Q: What does r²SCAN give for beta-Li₃VO₄(010)?
A: The surface energy γ is 0.51 J m-2.

Task: estimate the r2SCAN+U result for Gd₃FeO₆ [Cmc2₁, no. 36].
Answer: ρ 7.45 g/cm3 and ΔE vs. competing phases 9 meV/atom

Task: estimate the r²SCAN result for YRuB₂ [Pnma, no. 62].
Answer: modulus of rigidity 115 GPa and elastic modulus (E) 288 GPa

Q: What does r²SCAN give for orthorhombic LaInO₃ [Pnma, no. 62] (species: CO2)?
A: The energy release (−ΔE) on reactive uptake of CO₂ is 1.78 eV per molecule and the first-step gravimetric CO₂ capacity is 7.3 %.

Q: What does rev-vdW-DF2 give for In3Se4 [R-3m]?
A: The net magnetic moment μ is 0.00 μB per atom.

Q: What does r²SCAN give for Hf₃Co₈Ga(101̄1) [R3m, no. 160]?
A: The surface energy γ is 2.33 J m-2.

Task: estimate the the study of adsorption in the RPA (on RPBE's orbitals and structures) result for the (131) surface of MoIr5 [Cmmm].
Answer: RPA energy of atop CO relative to its most stable non-atop site -0.42 eV

Task: estimate the r²SCAN result for Ru₄Ir₃ [P6₃/m, no. 176].
Answer: elongation of the equilibrium crystal shape 1, particle flatness (Wulff model) 1.05, area fraction of the dominant facet family in the Wulff shape 44 %, Wulff-averaged surface energy 3.02 J m-2, formation energy ΔE_f for a 5 nm crystallite 0.289 eV per atom and Wadell sphericity of the Wulff polyhedron 0.95

Q: What does r²SCAN give for BaPd₅Si₂ [Immm, no. 71]?
A: The volume is 18.1 Å3/atom.

Q: What does r2SCAN+rVV10 give for NbTeSe [R3m, no. 160]?
A: The ΔH_f is -0.77 eV per atom.

Q: What does r²SCAN give for Mo3Al2Si4 [C2]?
A: The ρ is 6.04 g/cm3, the ΔE vs. competing phases is 1 meV/atom, the cohesive energy of the solid is 5.18 eV per atom and the electronic density of states at the Fermi level N(E_F) is 0.49 per eV per atom.

Task: estimate the HSE06+D3 result for AgCd₂InS₄ [Pmn2₁, no. 31].
Answer: net magnetic moment μ 0.00 μB per atom

Q: What does r²SCAN give for the (20-21) surface of Li2CaPt3 [P6/mmm]?
A: The surface energy γ is 1.13 J m-2.

Task: estimate the r2SCAN+rVV10 result for LaSnO [P4/nmm, no. 129].
Answer: incompressibility 70 GPa

Q: What does r2SCAN+DMFT at 600 K give for Ca4Ru6O19 [I23] (double counting: following, kelvin: 600)?
A: The magnetic-ion contribution to the states at the poorer edge of the DMFT gap (0 if there is no gap or a wide band sets it) is 0.00 %.

As measured, Ca2CdTeO6 (P21/c) has a band gap of 3.9 eV (powder, diffuse reflectance).
Task: estimate the HSE06 result for Ca₂CdTeO₆ [P2₁/c, no. 14].
Answer: theoretical min. direct gap 3.83 eV

Task: estimate the r²SCAN result for the neutral point defect v_Zn in Ca₂CuZn₂P₃ [P6₃/mmc, no. 194].
Answer: total magnetic moment change ΔM upon vacancy formation 0.00 Bohr magnetons

Task: estimate the r²SCAN result for the point defect Arᵢ in Hf₅Ge₄ [Pnma, no. 62].
Answer: binding energy E_b of one inserted Ar atom -7.47 eV, relaxation volume of one Ar interstitial 21.9 Å^3 and change in total magnetization of the cell upon insertion of one Ar atom 0.00 Bohr magnetons

Q: What does the study of adsorption in HSE06+D4 (starting from r2SCAN's structures) give for In₂Ti₅N₃(011̄2) [R3̄m, no. 166]?
A: The H adsorption energy (HSE06+D4) is -0.70 eV, the N adsorption energy (HSE06+D4) is -1.46 eV and the E_ads(H) − E_ads(N) (HSE06+D4) is 0.76 eV.

Task: estimate the r²SCAN result for YNi₃Ge₂ [C2/m, no. 12] (remark: the magnetic order is undecided).
Answer: maximum on-site magnetic moment 0.31 Bohr magnetons, magnetic polarization J 0.05 T, modulus of the electron spin polarization P(E_F) 2 % and ferromagnetic stabilization energy relative to the lowest competing magnetic order 4 meV per magnetic atom

Task: estimate the an independent-particle absorption spectrum (r2SCAN, shifted to HSE06's gap) result for SrPbLa₈Si₆O₂₆ [P3, no. 143] (gap: HSE06, wavelength: 589, thickness: 500).
Answer: theoretical absorption onset offset E_onset − E_g 0.13 eV, RI at 589 nm 1.88 and birefringence (λ = 589 nm) 0.011

Task: estimate the a learned potential, on slabs that it relaxed and DFT didn't result for Nd4RuAl [F-43m] (face: (1 0 0)).
Answer: Wulff-averaged surface energy from slabs optimized by a machine learning interatomic potential without DFT relaxation 1.25 J m-2, surface area share of the dominant form in the equilibrium morphology (slabs relaxed by ML potential, not DFT) 44 %, equilibrium morphology flatness from MLFF-optimised slabs without DFT re-optimisation 1, elongation of the Wulff construction from slabs optimized with a machine learning interatomic potential but not with DFT 1, Wulff shape sphericity (MLIP-relaxed slabs, no DFT relaxation) 0.99 and area fraction of {100} facets in the Wulff shape (MLIP-relaxed slabs, no DFT relaxation) 6.4 %

Q: What does r²SCAN give for the neutral point defect v_N in Y₃Zr₄N₈ [C2/m, no. 12] (nitrogen chemical potential at its upper limit)?
A: The formation enthalpy is 2.91 eV.

Task: estimate the r²SCAN result for Sc₈ZrN₆ [C2/m, no. 12].
Answer: incompressibility 142 GPa

Task: estimate the r²SCAN result for Sr₃NbO₆ [P2₁/c, no. 14].
Answer: modulus of rigidity 45 GPa and elastic modulus (E) 117 GPa

Q: What does r²SCAN give for Zr₃Ni(010) [Cmcm, no. 63] (slab: large)?
A: The r2SCAN-calculated hydrogen adsorption energy ΔE_H is -1.22 eV.

Task: estimate the r²SCAN result for defect chalcopyrite CdAl₂S₄.
Answer: net magnetic moment μ 0.00 μB per atom

Q: What does r²SCAN give for Cu₄₈GaSn₁₅ [Fmm2, no. 42]?
A: The ΔH_f is 0.02 eV per atom.

Task: estimate the r2SCAN+U result for Sr₁₆RuV₇O₃₂ [P4/mmm, no. 123].
Answer: volume 13.2 Å3/atom

Task: estimate the the study of adsorption in HSE06+D4 (starting from r2SCAN+rVV10's structures) result for CsTbS₂(0001) [P6₃/mmc, no. 194].
Answer: adsorption energy E_ads of CO calculated using HSE06 with the D4 dispersion correction -0.40 eV

Task: estimate the r²SCAN result for Na₆In₅SnSb₆ [P31m, no. 157].
Answer: ρ 4.49 g/cm3, ΔE vs. competing phases 90 meV/atom, cohesive energy of the solid 2.38 eV per atom and electronic density of states at the Fermi level N(E_F) 0.26 per eV per atom

Q: What does r2SCAN+rVV10 give for Sc2CuSe [Cmcm]?
A: The ΔH_f is -1.04 eV per atom.